Calculated properties

RuLu in No. 221 by PET-OMAD-S (machine-learned potential) -> B_0 131 GPa
V₂TaN₃ in No. 187 by PET-MAD-S 1.6 (machine-learned potential) -> B_0 292 GPa
zinc-blende ZnS in F-43m, +1% biaxial strain in the (001) plane by PBEsol+D3 -> volume per atom 19.2 Å³ per atom; vs lab value: unstrained ZnS (F-43m): volume 20.51 Å³/atom (diffraction)
HgZn₃Te₄ in No. 215 by PET-OMAD-S (machine-learned potential) -> volume per atom 29.6 Å³ per atom
Cr3Si-type AlMo₃, at p = 3 GPa by EAM (force field) -> volume per atom 16.2 Å³ per atom
zinc blende CdS in No. 216, at p = 2 GPa by PBEsol -> elastic stiffness constant C44 24.67 GPa, Voigt-Reuss-Hill Poisson ratio ν_VRH 0.395, polycrystalline longitudinal elastic wave velocity v_l 4.303 km/s, aggregate shear-wave velocity V_S 1.794 km/s, Debye temperature derived from elastic moduli 209.3 K; vs lab value: CdS (P63mc) at ambient pressure: longitudinal speed of sound 4.5 km/s (single crystal, 300 K, piezoelectrically active mode), transverse speed of sound 1.8 km/s (300 K); CdS (hexagonal, P63mc) at ambient pressure: Poisson's ratio 0.38 (polycrystal, 293 K); CdS (wurtzite, P63mc) at ambient pressure: Debye temperature 219.32 K (from elastic constants)
rock-salt TaC in Fm-3m, -0.5% biaxial strain in the (001) plane by PBEsol -> DOS within ~0.2 eV of E_F 0.310 states/eV per atom, ⟨v_F⟩ 9.656 10⁵ m/s, Drude plasma energy ħω_p averaged over directions 8.375 eV, Drude plasma frequency for light polarized in the basal plane 8.401 eV, c-axis Drude plasma frequency 8.323 eV, direction-averaged ρλ 6.846 10⁻¹⁶ Ω m²; vs lab value: unstrained TaC (Fm-3m): plasma energy 7.9 eV (fit to optical phase data)
Al₂InP₂As in No. 119 by PET-OMat-S+D3(BJ) (machine-learned potential) -> B_0 76 GPa
AgCs₂SbBr₆ double perovskite by r2SCAN -> mass density 4.569 g/cm^3, mean nearest-neighbour distance 3.037 Å, cell length a 11.23 Å, average Sb-site bond length (6 nearest neighbors) 2.802 Å; vs lab value: a = 11.158 Å (single crystal, single-crystal X-ray diffraction)
double perovskite InAgCs₂Br₆ in No. 225 by r2SCAN -> volume per atom 33.9 Å³ per atom
zinc blende AlAs, -3.6% strain along the [110] axis, no transverse cell relaxation by LDA -> hole conductivity effective mass (directional harmonic mean) 0.240 m0
WGeTa in No. 107 by SevenNet-l3i5 (machine-learned potential) -> shear modulus (VRH average) 62.53 GPa, polycrystalline Young's modulus (Hill) 172.4 GPa, elastic stiffness constant C11 280.8 GPa, elastic stiffness constant C12 193.8 GPa, elastic stiffness constant C13 226.5 GPa, elastic stiffness constant C33 287.6 GPa
rock salt SrS, (111)-plane biaxial strain: +1.5% by PBEsol -> volume per atom 27.0 Å³ per atom; vs lab value: unstrained SrS (Fm-3m): volume 27.14 Å³/atom (diffraction)
MgGeN₂ in No. 156, (0001)-plane biaxial strain: -3% by PBEsol -> aggregate shear-wave velocity V_S 4.003 km/s, Debye temperature derived from elastic moduli 591.9 K
ZrHfCSi in No. 123 by PET-OMat-S (machine-learned potential) -> min. optical phonon freq. at Γ (imag. as negative) -29.18 cm⁻¹
NiAs-type CuSn, +2% uniaxial deformation along [0001] by PBEsol -> resistivity–mean free path product in the basal plane 8.470 10⁻¹⁶ Ω m², ρλ product along [001] 10.16 10⁻¹⁶ Ω m², ΔE vs. the undeformed cell 2.954 meV atom⁻¹, uniaxial stress σ (positive in tension) 2.478 GPa
C40 CrSi₂ by PET-OMAD-S (machine-learned potential) (remark: without LO-TO splitting) -> highest phonon wavenumber at q = 0 (without LO–TO splitting) 468 cm⁻¹; vs lab value: highest zone-centre phonon 456 cm⁻¹ (single crystal, 295 K, circularly polarised Raman)
Al₂GaNSb₂ in No. 8 by PBEsol -> calculated bandgap energy 0.00 eV
InScN₂ in No. 166, +3.6% [0001]/[11̄00] shear strain by PET-MAD-S 1.6 (machine-learned potential) -> ΔE vs. the undeformed cell 4.316 meV atom⁻¹, shear stress τ 3.247 GPa
GaIn₂Sb₃ in No. 119 by PBE -> volume per atom 34.4 Å³ per atom
zinc blende ZnO by PBEsol -> volume per atom 11.8 Å³ per atom; vs lab value: ZnO (P63mc): volume 11.80 Å³/atom (diffraction)
BAlP₂ in No. 115 by LDA -> volume per atom 15.4 Å³ per atom
hexagonal NbB₂, at p = 4 GPa by r2SCAN -> bulk resistivity at room temperature 9.1 uOhm cm; vs lab value: NbB2 (AlB2 type, P6/mmm) at ambient pressure: resistivity 32 μΩ cm (298 K)
fcc Cu, (001)-plane biaxial strain: -1.6% by r2SCAN -> bulk resistivity at room temperature 1.7 uOhm cm; vs lab value: unstrained Cu (fcc, Fm-3m): resistivity 1.7 μΩ cm (bulk)
RbSe₂ in No. 139 by PBEsol -> volume per atom 32.6 Å³ per atom
Al₂InBN₄ in No. 111 by PBEsol -> cell length a 4.373 Å, c-axis length 4.270 Å, mass density 4.791 g/cm^3, mean nearest-neighbour distance 1.770 Å, distance from boron to the closest atom in its first coordination shell 1.649 Å, d_max from B to its first coordination shell 1.649 Å
cubic InP in No. 216 by PET-OMAD-S (machine-learned potential) -> empirically predicted hardness H_V 4.776 GPa, polycrystalline longitudinal elastic wave velocity v_l 4.709 km/s, aggregate shear-wave velocity V_S 2.577 km/s, Debye temperature derived from elastic moduli 291.0 K; vs lab value: Vickers hardness 530 kgf/mm² (single crystal), longitudinal speed of sound 5.13 km/s (zincblende, 300 K), transverse speed of sound 3.103 km/s (zincblende, 300 K, one of two shear modes), Debye temperature 321 K (zincblende, 300 K)
B2 AgMg, (001)-plane biaxial strain: +3% by LDA -> calculated bandgap energy 0.00 eV; vs lab value: unstrained AgMg (Pm-3m): band gap 0 eV (metallic, no gap)
Al₃Pt₂ in No. 164, (0001)-plane biaxial strain: +1.5% by vdW-DF-C09 -> volume per atom 16.6 Å³ per atom
CoAs in P63/mmc by PBEsol -> E_f -0.33 eV/atom; vs lab value: CoAs (Pnma): formation enthalpy -56.9 kJ/mol
CSi₇ in No. 121 by LDA -> calculated E_g (direct) 0.297 eV
BiCsSe₂ in No. 166, constrained to the TlBiSe₂ lattice by vdW-DF-C09 -> average electron effective mass 0.17 m0